Calculated properties

Within the learned potential PET-OMATPES, at its own relaxed structure and not DFT's, Os3V3W2 in #6 is found to have a volume per atom (ML potential) of 14.37 A^3/atom, an E_f (MLIP) of -0.208 eV per atom and an energy above competing phases from a machine-learned potential of 42 meV/atom.
Within the learned potential PET-MAD, at its own relaxed structure and not DFT's, BiNaO3 in #58 is found to have a volume per atom (ML potential) of 13.02 A^3/atom and an energy above competing phases from a machine-learned potential of 133 meV/atom. When BiNaO3 (R-3) is measured, the volume is 14.30 Å³/atom (diffraction).
Au2RbSb3 in #63 was studied in the learned potential PET-MAD, at its own relaxed structure and not DFT's, where its volume per atom (ML potential) equals 30.23 A^3/atom, its E_f (MLIP) equals -0.195 eV per atom and its energy above competing phases from a machine-learned potential equals 72 meV/atom.
Within the learned potential PET-MAD, at its own relaxed structure and not DFT's, B3GaH3 in #225 is found to have a volume per atom (ML potential) of 10.72 A^3/atom, an E_f (MLIP) of 0.092 eV per atom and an energy above competing phases from a machine-learned potential of 220 meV/atom.
F6HgTl2 in #216 was studied in the learned potential PET-MAD, at its own relaxed structure and not DFT's, where its volume per atom (ML potential) equals 19.40 A^3/atom, its E_f (MLIP) equals -1.800 eV per atom and its energy above competing phases from a machine-learned potential equals 29 meV/atom.
Within the learned potential PET-MAD, at its own relaxed structure and not DFT's, CO3Sr in #36 is found to have a volume per atom (ML potential) of 12.55 A^3/atom, an E_f (MLIP) of -2.485 eV per atom and an energy above competing phases from a machine-learned potential of 66 meV/atom. As measured, CO3Sr (Pnma) has a volume of 12.95 Å³/atom (diffraction) and a formation enthalpy of -1220.1 kJ/mol (298 K).
CdNa2Se2 in #122 was studied in the learned potential PET-MAD, at its own relaxed structure and not DFT's, where its volume per atom (ML potential) equals 26.00 A^3/atom, its E_f (MLIP) equals -1.068 eV per atom and its energy above competing phases from a machine-learned potential equals 30 meV/atom.
Within the learned potential PET-MAD, at its own relaxed structure and not DFT's, ReZn in #166 is found to have a volume per atom (ML potential) of 14.37 A^3/atom, an E_f (MLIP) of 0.024 eV per atom and an energy above competing phases from a machine-learned potential of 31 meV/atom.
KPb2Pd3 in #183 was studied in the learned potential PET-MAD, at its own relaxed structure and not DFT's, where its volume per atom (ML potential) equals 23.08 A^3/atom, its E_f (MLIP) equals -0.289 eV per atom and its energy above competing phases from a machine-learned potential equals 50 meV/atom.